1. Ga4N3As (space group Pm): r2SCAN+rVV10+SOC density of states within about 0.4 eV of the Fermi level 0.041 states/eV per atom
2. Ni2Fe2Mn (space group R-3m), (0001)-oriented surface, 4.0 Å slab: DFT (r2SCAN) density of states within about 0.2 eV of the Fermi level 0.876 states/eV per atom, spin polarisation near the Fermi level -67.89 %, largest spin moment on one atom 3.774 μB
3. AlGa2InP4 (space group P3m1), neutral point defect V_Ga (site 1 of 2), 32-atom host supercell: vdW-DF-C09 theoretical gap between filled and empty levels 0.000 eV
4. Ga2ZnY3 (space group P4/mmm): hybrid DFT (HSE06) (remark: doubtful: it includes the strain energy of another functional's geometry) energy of formation -0.59 eV per atom
5. NiPt7 (space group Fm-3m), neutral point defect O_i, 32-atom host supercell: DFT (r2SCAN) (remark: doubtful: the cells may be in different spin or electronic states, so their differences needn't come from the stated change) density of states within about 0.4 eV of the Fermi level 1.085 states/eV per atom, spin polarisation near the Fermi level -17.11 %, net spin moment of the cell 8.472 μB, largest spin moment on one atom 1.234 μB
6. Sn3In8 (space group C2/m), (100)-oriented surface, 15.3 Å slab: DFT (r2SCAN) (remark: doubtful: the cells may differ in a second way, such as a distortion that only some of them made, so their differences needn't come from the stated change) distance between the film's outermost nuclei 14.16 Å
7. SrPt3Si2 (space group P63/mmc): SCAN+rVV10 density of states within about 0.4 eV of the Fermi level 0.349 states/eV per atom
8. SrPSe3 (space group P21/c): DFT-PBEsol lattice constant a 6.958 Å, lattice constant b 7.699 Å, lattice constant c 11.76 Å, density 4.551 g/cm³, mean distance to the nearest neighbour 2.386 Å, β of the conventional cell 124.5 ° [observed: a = 6.963 Å (single crystal, single-crystal X-ray diffraction, on the paper's own axes)]
9. In2ScYN4 (space group I-4m2): DFT (r2SCAN) mean electron mass 0.21 electron masses
10. RhCu3Ga3 (space group P63/m), (0001) surface, 4.1 Å film: hybrid DFT (HSE06) density of states within about 0.2 eV of the Fermi level 0.640 states/eV per atom
11. ZnTi8 (space group I4/mmm), (110)-oriented surface, 12.2 Å slab: DFT-PBEsol density of states within about 0.2 eV of the Fermi level 1.770 states/eV per atom
12. Hf8Si (space group I4/mmm), (100)-oriented surface, 9.3 Å slab: DFT-PBEsol density of states within about 0.2 eV of the Fermi level 1.017 states/eV per atom
13. VSe2 (space group P-6m2), sheet, 3 layers: SCAN+rVV10 largest spin moment on one atom 1.146 μB
14. Sr5N2Se2 (space group C2/m), (110)-oriented surface, 9.2 Å slab: MACE-MPA-0 (machine-learned potential) surface energy 0.48 J/m²
15. MgLa2Ge2 (space group P4/mbm), neutral La interstitial, 30-atom cell: hybrid DFT (HSE06) density of states within about 0.4 eV of the Fermi level 0.328 states/eV per atom
16. Ba2GeBi2 (space group C2/m), Sr substituting for Ba (10-fold site), 1 in 12: hybrid DFT (HSE06) theoretical gap between filled and empty levels 0.000 eV